Calculated properties

compound, space group, case, method, result, experimental value
Sr2MgReO6, Fm-3m, sheared by +6.75% between the [001] and [110] axes, DFT-PBE, "near-Fermi-level density of states (DOS, window half-width ≈ 0.2 eV) 0.359 states/eV per atom; spin polarization near the Fermi level 75.26 %; largest local magnetic moment (spin contribution) 0.420 μB; strain energy 14.03 meV per atom; τ_shear 5.282 GPa", -
Mn2FePtNi4, Pmm2, -, DFT-PBEsol, a-axis lattice constant 3.577 Å; b 3.581 Å; lattice constant c 7.175 Å; theoretical density 10.76 g/cm^3; ⟨dNN⟩ 2.493 Å, -
Ni3Zn3Sn2, Pmm2, +2% uniaxial strain along [001], DFT-PBE, a-axis lattice constant 4.284 Å; b 5.687 Å; lattice constant c 4.997 Å; theoretical density 8.314 g/cm^3; ⟨dNN⟩ 2.562 Å; minimum distance from Ni to its nearest neighbors 2.488 Å, -
Fe2AlB2, Cmmm, -, DFT-PBE, a-axis lattice constant 2.915 Å; b 11.02 Å; lattice constant c 2.852 Å; theoretical density 5.810 g/cm^3; ⟨dNN⟩ 2.011 Å; minimum distance from Al to its nearest neighbors 2.274 Å, "a = 2.925, b = 11.033, c = 2.868 Å (neutron powder diffraction, on the paper's own axes)"
hexagonal lanthanum(III) chloride, P63/m, -2.4% (0001) biaxial strain, DFT-PBE, static dielectric constant ε0 10.1, "unstrained LaCl3 (hexagonal, P63/m): static permittivity 8.02 (single crystal, in the basal plane, 82 K, IR reststrahlen reflection fit)"
NiTa2O6, P-1, -1% biaxial strain in the (001) plane, PET-OMat-S (machine-learned potential), volume 12.8 Å3/atom, unstrained NiTa2O6 (P42/mnm): volume 11.33 Å³/atom (diffraction)
CoNiGeSi, P21, +2% biaxial strain in the (001) plane, DFT-PBE, distance from germanium to the furthest atom in its first coordination sphere 2.943 Å; strain component in the direction normal to (001) -1.980 %, -
InVO3, R3c, -1.2% uniaxial strain parallel to [0001], LAK, "near-Fermi-level density of states (DOS, window half-width ≈ 0.2 eV) 0.096 states/eV per atom; spin polarization near the Fermi level 99.83 %; largest local magnetic moment (spin contribution) 1.835 μB", -
CoZnO2, P3m1, "P3m1-type order, 33% pairs of dissimilar atoms", SCAN, largest local magnetic moment (spin contribution) 2.632 μB, -
VMoH, Cm, -, DFT-PBE, "near-Fermi-level density of states (DOS, window half-width ≈ 0.2 eV) 0.400 states/eV per atom; Fermi velocity averaged over the Fermi surface 5.388 10⁵ m/s", -
IrCoAl2, P4/mmm, -, DFT-PBE, "near-Fermi-level density of states (DOS, window half-width ≈ 0.2 eV) 0.289 states/eV per atom; spin polarization near the Fermi level 26.36 %; largest local magnetic moment (spin contribution) 0.309 μB", -
InGa2P3, Cc, -, DFT (LDA), softest optical mode frequency at q = 0 (negative if unstable) 65.71 cm⁻¹, -